Calculated properties

formula & space group & system & method & result & observed \\
\hline
KSbTe$_2$ & Fd-3m & - & r2SCAN+rVV10 & density 4.96 g/cm³; energy above competing phases 28 meV/atom; cohesive energy 2.76 eV/atom & - \\
bismuth vanadate & Pmn2$_1$ & - & r2SCAN & energy above competing phases 59 meV/atom & - \\
Ag2SbTe3 & P-3m1 & - & r2SCAN+rVV10 & calculated band gap 0.00 eV & - \\
Ca2Tl5N & P-3m1 & wavelength: 633, thickness: 10 & r2SCAN+rVV10, from the optical spectrum & plasma energy of the free electrons 4.20 eV & - \\
Bi2Se3 & C2/m & - & r2SCAN+rVV10 & density 7.56 g/cm³; energy above competing phases 61 meV/atom; cohesive energy 3.02 eV/atom & Bi2Se3 (R-3m): cohesive energy 2.62 eV per atom (heats of formation); Bi2Se3 (paraguanajuatite, R-3m): density 7.68 g/cm³ (single crystal) \\
SnCs$_2$GeBr$_6$ & Amm2 & - & HSE06 with spin-orbit coupling & share of the conduction edge's spins on one axis in HSE06 100 %; spin splitting at the conduction edge in HSE06 0.000 meV; split-off energy of the conduction edge in HSE06 0.360 eV; band gap with spin-orbit coupling in HSE06 0.63 eV; share of the valence edge's spins on one axis in HSE06 58 %; spin splitting at the valence edge in HSE06 0.000 meV & SnCs2GeBr6 (alloy, Pm-3m): band gap 1.9 eV (diffuse reflectance) \\
tetragonal trisodium phosphate & - & - & r2SCAN, of the electrons alone, at long wavelengths & refractive index 1.510; birefringence 0.004 & refractive index 1.493 (at 589 nm, least principal value) \\
AuNa$_3$O & Pm-3m & - & a calculation of effective masses (r2SCAN on HSE06's structure, without spin-orbit coupling) & hole mass in the lightest direction 1.36 mₑ; hole mass in the heaviest direction 1.36 mₑ; holes' distance to the next band at their edge 0.30 eV; electrons' least distance to the next band, among the states near their edge 3.91 eV; holes' least distance to the next band, among the states near their edge 0.21 eV; mean mass of the heavier carrier in r2SCAN 1.36 mₑ & - \\
CdAgCsSe$_2$ & Cmme & - & r2SCAN+rVV10 & largest Brillouin figure n⁷p²/ρv 1335 10⁻⁹ m² s/kg; change of the mean refractive index with pressure 40.90 10⁻³ per GPa; largest stress-optic coefficient 28.45 per TPa; largest acousto-optic figure of merit for longitudinal sound 103.62 10⁻¹⁵ s³/kg & - \\
ZnLa$_2$O$_4$ & I4/mmm & - & r2SCAN & density 6.60 g/cm³; energy above competing phases 69 meV/atom; cohesive energy 5.99 eV/atom & - \\
SnLiSe$_2$ & I4$_1$/amd & - & r2SCAN+rVV10 & magnetic moment 0.00 μB/atom & - \\
CsLi$_2$O$_3$H$_3$ & P2$_1$/m & - & r2SCAN & volume 11.3 Å³/atom & - \\